| Crystal | Symmetry | Case | Method | Result | measured |
|---|---|---|---|---|---|
| Al₂BaGa₂O₇ | P6₃/m | at a pressure of 3 GPa | RS-DDH | computed E_g^dir 7.205 eV | - |
| monoclinic Cu2GeS3 | Cc | - | MS1 | computed E_g^dir 0.489 eV | band gap 1.59 eV (exciton photoluminescence) |
| Al₃InP₂Sb₂ | Cmm2 | - | HSE06 | computed E_g^dir 1.100 eV | - |
| Ag₃Al₂InSe₆ | I2₁2₁2₁ | - | PBEsol | computed E_g^dir 0.612 eV | - |
| OSSr | Imm2 | in the unit cell of CaSO | DSH | computed E_g^dir 3.970 eV | - |
| tetragonal HfO₂ | - | - | HSE06 | computed E_g^dir 6.412 eV | HfO2 (phase not stated): smallest direct gap 5.9 eV |
| Mo₂Se₃Te₅W₂ | Cm | at a pressure of 2 GPa | GW (G0W0@r2SCAN) | computed E_g^dir 1.377 eV | - |
| BaAg2SiO3Se | Cmm2 | +1% biaxial strain in the (100) plane | HSE06 | computed E_g^dir 1.575 eV; hole conductivity effective mass (directional harmonic mean) 1.110 mₑ; strain energy 0.798 meV per atom; average of the two in-plane principal stresses (tension taken as positive) 0.691 GPa | - |
| Ag2PbSiO4 | I-4 | - | GLLB-SC | computed E_g^dir 3.437 eV | - |
| CSi5 | C222 | +3% biaxial strain in the (010) plane | HSE06 | computed E_g^dir 0.570 eV | - |
| NaP₂Pb₂Rb | P3m1 | - | r²SCAN | computed E_g^dir 0.820 eV | - |
| AgAs₂Na₅S₈ | Pm | -1.5% [010] uniaxial strain | r²SCAN | computed E_g^dir 2.126 eV | - |
| F₆LiNRb₂ | Fm-3m | - | r2SCAN+rVV10 | computed E_g^dir 3.302 eV | - |
| C8H7SbTe2 | P21 | -1% biaxial strain in the (001) plane | vdW-DF2 | computed E_g^dir 0.789 eV | - |
| BLiSe₂ | I-42d | -1.5% strain along [001], no Poisson relaxation | HSE06 | computed E_g^dir 2.741 eV; hole conductivity effective mass (directional harmonic mean) 0.368 mₑ; median optical transition energy 7.193 eV; strain energy 1.006 meV per atom; uniaxial stress (+ tensile, − compressive) -1.124 GPa | - |
| O₆SY₂ | I-42m | - | evGW@r2SCAN | computed E_g^dir 8.586 eV | - |
| Hf₇O₁₆Pb₂ | R-3 | [1-100], [0001] shear strain component = +5.4% | MS0 | computed E_g^dir 3.974 eV | - |
| cubic Ca₂Ge | - | - | HSE06@PBE | computed E_g^dir 1.174 eV | - |
| In₄Se₃ | Pnnm | - | PBEsol | computed E_g^dir 0.238 eV | band gap 0.65 eV |
| GeHf₂O₈Sn | I-4m2 | - | HSE06 | computed E_g^dir 5.098 eV | - |
| HfS₈SnTiZr | P2/m | - | SOGGA11 | computed E_g^dir 0.714 eV | - |
| AlAuBaF₆ | P312 | at a pressure of 1.5 GPa | HSE06 | computed E_g^dir 3.439 eV | - |
| Ge₂O₇Pb₃ | R-3c | in the unit cell of Pb₃Si₂O₇ | PBEsol | computed E_g^dir 1.774 eV | - |
| AgGaS₂ | R-3m | - | HISS | computed E_g^dir 2.807 eV; hole conductivity effective mass (directional harmonic mean) 0.547 mₑ | AgGaS2 (I-42d): band gap 2.65 eV |
| CdPbSe₂ | P6₃mc | - | LDA | computed E_g^dir 0.993 eV | - |
| CIn₂N₂O₂ | P-3m1 | - | r2SCAN0 | computed E_g^dir 4.543 eV | - |
| cooperite (PtS) | - | +1.5% (001) biaxial strain | rSCAN | computed E_g^dir 0.731 eV | unstrained PtS (P42/mmc): optical gap 0.8 eV (298 K) |
| C₁₈H₁₂F₄ | P-1 | -2% [010] uniaxial strain | GLLB-SC | computed E_g^dir 2.533 eV | - |
| C7H9NO2Se | P1 | +1.2% uniaxial strain along [001] | HSE06+D3 | computed E_g^dir 5.224 eV; strain energy 0.113 meV per atom; uniaxial stress (+ tensile, − compressive) 0.353 GPa | - |
| wurtzite BrLi | - | at a pressure of 1.5 GPa | HSE06@PBE | computed E_g^dir 6.227 eV | BrLi (NaCl structure, Fm-3m) at ambient pressure: band gap 7.6 eV |
| GeSe₃Tl₂ | P-1 | - | B3PW91 | computed E_g^dir 2.076 eV | band gap 1.7 eV (triclinic) |
| AuClI₂Rb₄ | P-1 | - | DD-r2SCANH | computed E_g^dir 5.035 eV | - |